1. CuS in P63/mmc: PBE ΔEf -0.04 eV per atom; vs lab value: CuS (hexagonal, P63/mmc): formation enthalpy -53 kJ/mol
2. CsCd4Sb3 in Cmcm: r2SCAN+rVV10 magnetization M 0.00 μB/atom
3. orthorhombic TlOCl in Pmmn, #59: optB86b-vdW E_exf per unit area 15.4 meV/Å², electron affinity (EA) of the free-standing layer 6.61 eV
4. Ag2ZrF8 in I422: r2SCAN crystallographic density Dx 4.79 g cm⁻³, decomposition energy ΔEd (compound minus competing phases) 55 meV/atom, E_coh per atom 4.19 eV per atom
5. BaGaCl5 in P4/nbm: PBE calculated smallest direct band-gap energy Eg,dir 3.76 eV
6. Zr(SO4)2 in P-3m1: HSE06 calculated smallest direct band-gap energy Eg,dir 5.56 eV
7. Li2MnCrO4 in C2/c: r2SCAN+U maximum altermagnetic splitting ΔE_max 0.38 eV, mean altermagnetic spin-splitting energy ⟨ΔE⟩ 0.076 eV, energy gain of the most stable altermagnetic configuration over the lowest non-altermagnetic one 9.5 meV per magnetic atom
8. cubic Na₂LiSb in F4̄3m, #216: r2SCAN+rVV10 crystallographic density Dx 3.20 g cm⁻³, decomposition energy ΔEd (compound minus competing phases) 34 meV/atom, E_coh per atom 2.26 eV per atom
9. hexagonal LaI₃ in P6₃/mmc, #194: HSE06+D3 magnetization M 0.00 μB/atom
10. tetragonal SrLaCu₂O₆ in P4/mmm, #123: r2SCAN crystallographic density Dx 6.63 g cm⁻³, E_coh per atom 4.98 eV per atom, Fermi-level density of states 0.218 per eV per atom
11. rhombohedral CaMn₃O₆ in R3, #146: r2SCAN mean atomic volume 10.7 Å³/atom; vs lab value: CaMn3O6 (P21/c): volume 10.85 Å³/atom (diffraction)
12. tetragonal HClO in P4₁, #76: r2SCAN+D4 ΔEf -0.42 eV per atom
13. rhombohedral Rb₃VO₃Se in R3c, #161: r2SCAN+rVV10 ΔEf -2.15 eV per atom
14. monoclinic FeO in P2/m, #10: r2SCAN+U mean atomic volume 19.6 Å³/atom; vs lab value: FeO (R-3m): volume 10.07 Å³/atom (8 K, diffraction)
15. ZrCu2Zn in Fm-3m: r2SCAN mean atomic volume 14.6 Å³/atom; vs lab value: volume 14.75 Å³/atom (diffraction)
16. tetragonal Na₃W₂Mo₂O₁₃ in I4/mmm, #139: PBEsol crystallographic density Dx 5.47 g cm⁻³, Fermi-level density of states 0.06 per eV per atom
17. triclinic K₂Si₅S₁₁ in P1, #1: r2SCAN mean atomic volume 23.4 Å³/atom
18. tetragonal LuPb₃ in I4/mmm, #139: r2SCAN mean atomic volume 28.2 Å³/atom
19. tetragonal CuCr₂Se₂SCl in P4₁, #76: r2SCAN mean atomic volume 19.3 Å³/atom
20. rhombohedral Mn₂Hf₃O₈ in R3̄m, #166: PBE magnetization M 0.00 μB/atom
21. tetragonal LiMnBi in P4/nmm, #129: PBE mean atomic volume 21.2 Å³/atom
22. monoclinic Li₅Ga₂Al₃O₁₀ in C2/m, #12: r2SCAN mean atomic volume 8.3 Å³/atom
23. cubic RbSnI₃: r2SCAN+rVV10 mean atomic volume 46.3 Å³/atom; vs lab value: RbSnI3 (Pnma): volume 41.84 Å³/atom (diffraction)
24. orthorhombic PbMnO(BO₃) in Pnma, #62: r2SCAN+U calculated band gap Eg 0.89 eV
25. cubic Ca₂Hg₃In₃ in Im3̄m, #229: r2SCAN ΔEf -0.40 eV per atom
26. Li2Te in P4/nmm: PBE mean atomic volume 21.5 Å³/atom; vs lab value: Li2Te (Fm-3m): volume 22.93 Å³/atom (diffraction)
27. RbAuBr2 in Pnma: r2SCAN+rVV10 crystallographic density Dx 5.57 g cm⁻³, decomposition energy ΔEd (compound minus competing phases) 57 meV/atom, E_coh per atom 2.94 eV per atom
28. tetragonal KNi₄BeAs₂ in P4/mmm, #123: PBEsol calculated band gap Eg 0.00 eV
29. 2H-AgFeO₂ in P6₃/mmc, #194: spin-polarised G₀W₀@HSE06 HSE06+G0W0 offset of the lowest empty d level above the conduction band minimum 0.00 eV
30. trigonal AgNiF₃ in P3̄1m, #162, start: HSE06: DFT (HSE06) HSE06 starting-point band gap for G0W0 3.68 eV
31. Mg3Au in P-3c1: r2SCAN magnetization M 0.00 μB/atom
32. rhombohedral ZnBe₂N₂ in R3̄m, #166: HSE06 magnetization M 0.00 μB/atom